Computed values

| Compound | Space group | System | Theory | Remark | CBM depth below vacuum [eV] | experiment |
|---|---|---|---|---|---|---|
| (001) B1 KF surface | - | 21.3 Å thick layer | WC | - | 0.67 | - |
| (10-10) 4H-SiC surface | - | 5.3 Å thick hydrogen-passivated film | HSE06@PBE | - | 1.52 | - |
| ordered InSe<sub>0.5</sub>S<sub>0.5</sub> | R3m | 2D sheet, layer count 2 | rVV10 | doubtful | 5.07 | - |
| Ba2YNbO6 | Fm-3m | (110) surface, 12.0 Å film | DFT-PBEsol | - | 2.68 | - |
| (0001) β-Si<sub>3</sub>N<sub>4</sub> surface | - | 5.8 Å thick layer | PBE+D3 | - | 3.81 | Si3N4 (amorphous): electron affinity = 2 eV |
| (110) VNbO<sub>4</sub> surface | I4<sub>1</sub>md | 4.7 Å thick layer | DFT-PBEsol | - | 5.04 | - |
| ordered GeS<sub>0.25</sub>Se<sub>0.75</sub> | - | 2D sheet | DFT-PBEsol | - | 3.39 | - |
| (010) monoclinic LaBO<sub>3</sub> surface | - | 7.7 Å thick layer | DFT (LDA) | - | 2.81 | - |
| SnBiSbTe4 | R3m | sheet, 2 layers | DFT (LDA) | doubtful | 4.00 | - |
| 2H-CuGaO2 | P63/mmc | (11-20) surface, 4.5 Å film | DFT-PBEsol | - | 4.15 | - |
| (10-10) wurtzite CdS surface | P6<sub>3</sub>mc | 3.6 Å thick layer | DFT-PBEsol | - | 3.77 | CdS (P63mc): electron affinity = 4.5 eV (n-type) |
| (11-20) In<sub>3</sub>Al<sub>2</sub>As<sub>2</sub>Sb<sub>3</sub> surface | R3m | 4.4 Å thick layer | revPBE+D3(BJ) | - | 3.39 | - |
| ScCu2GaO4 | P-3m1 | (11-20) surface, 6.2 Å film | DFT-HSE06 | - | 2.70 | - |
| ZnTe | F-43m | (110) surface, 10.6 Å film | DFT-PBE | - | 2.79 | ZnTe (F-43m): electron affinity = 3.53 eV |
| (11-20) Al<sub>2</sub>NP surface | R3m | 6.9 Å thick layer | TPSS | - | 3.75 | - |
| (11-20) ordered Cd<sub>0.5</sub>Zn<sub>0.5</sub>S surface | R3m | 4.0 Å thick layer | HSE06@PBE | - | 3.48 | - |
| (110) 3C-GaP surface | - | 15.6 Å thick layer | DFT-PBEsol | - | 4.29 | electron affinity = 3.74 eV ((110) face, photoemission ionisation energy less the band gap) |
| zinc-blende SiGe | F-43m | (110) surface, 4.0 Å film, hydrogen-capped | DFT-r2SCAN | - | 2.77 | - |
| (110) CsYHgSe<sub>3</sub> surface | Cmcm | 4.1 Å thick layer | DFT-PBEsol | - | 3.11 | - |
| Bi<sub>2</sub>Sb<sub>2</sub>S<sub>3</sub>Te<sub>3</sub> | - | 2D sheet | DFT-HSE06 | doubtful | 5.04 | - |
| (100) ordered Al<sub>0.5</sub>Ga<sub>0.5</sub>N surface | Pca2<sub>1</sub> | 11.0 Å thick layer | HSE06@PBE | - | 3.23 | - |
| (10-11) CaAl2Si2-type BaCd<sub>2</sub>As<sub>2</sub> surface | P-3m1 | 10.6 Å thick layer | DFT-r2SCAN | - | 2.87 | - |
| (100) ordered Ge<sub>0.5</sub>Si<sub>0.5</sub>O<sub>2</sub> surface | P-42<sub>1</sub>m | 6.5 Å thick layer | DFT-PBE | - | 5.59 | - |
| (11-20) Sn<sub>3</sub>Se<sub>2</sub>Te surface | P-3m1 | 8.7 Å thick layer | HSE06@PBE | - | 3.65 | - |